First-principles data

compound	symmetry	case	functional	remark	result	expt.
triclinic N1 O1 Se2	P1̄	-	rVV10	-	shear modulus (Hill average) 7.53 GPa; Young's modulus (Hill average) 19.73 GPa; Poisson's ratio (Hill average) 0.309	-
rhombohedral F6 Li2 Mo1 Na1	R3̄	[0001] axis strained uniaxially by +3%	PBEsol	-	net moment 0.30 μB/atom	-
Sc3PtIn2	P4/mmm	-	HSE06	-	energy of formation -0.81 eV/atom	-
trigonal K1 La1 Li2 P2	P3̄m1	-	PBEsol	-	volume 22.5 Å³/atom	-
Ge5SSe3Te	R3m	-0.5% biaxial strain in the (0001) plane	PBEsol	doubtful: it relaxed to a cell whose proportions differ from the given one's by over 8%; without LO-TO splitting	top optical phonon 237 cm-1	-
rhombohedral Cd1 Te2 Zn1	R3m	[11̄00]–[0001] shear strain: +4.5%	MS1	-	calculated smallest direct gap 0.910 eV	-
MgIrZn	I4mm	-	LDA	-	volume 14.3 Å³/atom	-
wolframite indium tantalate	-	-0.5% equibiaxial strain in (001)	PET-OMat-S (machine-learned potential)	without LO-TO splitting	top optical phonon 787 cm-1	unstrained InTaO4 (P2/c): highest zone-centre phonon 829 cm⁻¹ (powder, Raman scattering)
orthorhombic Fe1 V2	Cmcm	-	MACE-MPA-0 (machine-learned potential)	-	lowest optical phonon at the zone centre (negative if imaginary) 130.9 cm⁻¹	-
cubic Pt3 V1	Pm3̄m	[111] axis strained uniaxially by -2%	LAK	-	volume 15.3 Å³/atom	unstrained Pt3 V1 (Pm-3m): volume 14.59 Å³/atom (diffraction)
rhombohedral S1 Se3 Sn5 Te1	R3m	[0001] axis strained uniaxially by -0.75%	r²SCAN	-	mean transverse strain -0.338 %	-
tetragonal H2 La1 O2 Y1	P4̄m2	periodic 1/1 multilayer	PBEsol	-	hole mass (harmonic mean over directions) 1.523 m_e; shear modulus (Hill average) 66.07 GPa; Young's modulus (Hill average) 167.8 GPa; Poisson's ratio (Hill average) 0.270; longitudinal speed of sound in a polycrystal 6.207 km/s; transverse speed of sound in a polycrystal 3.486 km/s	-